Computed values

Crystal & Space group & Case & Functional & Remark & Result & observed \\
\hline
Pt$_{4}$S$_{3}$Se$_{3}$Te$_{2}$ & P1 & vanadium at the Pt position (next to 5 S and 1 Se), substitution level 1/8 & PBEsol & - & density of states N(E) averaged over approximately E$_{F}$ ± 0.4 eV 0.350 states/eV per atom; spin polarization near the Fermi level 22.48 %; net spin magnetisation per cell 2.071 μB; maximum spin magnetic moment on a single atom 2.354 μB & - \\
NaSbSe$_{2}$ & C2/m & - & r2SCAN & - & electron effective mass m* 0.19 m_0 & - \\
Ti$_{2}$ZrSe$_{6}$ & C2/m & atomically thin sheet, 1 ML & HISS+SOC & - & calculated E$_{g}$ (direct) 0.785 eV & - \\
WTa$_{4}$C$_{5}$ & I4/mmm & - & MACE-MPA-0 (machine-learned potential) & - & VRH shear modulus G 197.4 GPa; E$_{VRH}$ 506.7 GPa; elastic stiffness constant C$_{11}$ 645.3 GPa; elastic stiffness constant C$_{12}$ 311.5 GPa; elastic stiffness constant C$_{13}$ 215.4 GPa; elastic stiffness constant C$_{33}$ 736.3 GPa & - \\
RuBaP & P4/nmm & (101) face, 14.9 Å thick film & r2SCAN+SOC & doubtful: it includes the strain energy of another functional's geometry & surface energy σ 0.93 J/m² & - \\
CuPdMg$_{3}$ & Cmcm & neutral Mg-on-Cu antisite (MgCu), 30-atom simulation cell & HSE06 & - & density of states N(E) averaged over approximately E$_{F}$ ± 0.4 eV 0.273 states/eV per atom & - \\
CrSc$_{2}$O$_{6}$ & I$\bar{4}$2m & - & GW (G0W0@r2SCAN) & - & median optical transition energy E$_{med}$ 8.068 eV & - \\
ZrCd3 & Pm-3m & - & r2SCAN & - & cell volume per atom 21.1 A^3/atom & ZrCd3 (P4/mmm): volume = 20.99 Å³/atom (diffraction) \\